DFT results

YPd5Se [P4/mmm], +1.5% uniaxial strain along [001] by r²SCAN → volume 17.4 Å3/atom
NaCl-type indium antimonide, at 1 GPa by MACE-MPA-0 (machine-learned potential) → G_Hill 19.61 GPa, Hill-averaged Young's modulus 52.24 GPa, elastic stiffness c11 116.8 GPa, elastic stiffness c12 19.22 GPa, elastic stiffness c44 9.50 GPa, isotropic Poisson ratio (VRH) 0.332 [measured: InSb (F-43m) at ambient pressure: Poisson's ratio = 0.298 (isotropic average of measured elastic constants); InSb (zincblende, F-43m) at ambient pressure: shear modulus = 24.2 GPa (isotropic polycrystal average), Young's modulus = 61.9 GPa (isotropic polycrystal average)]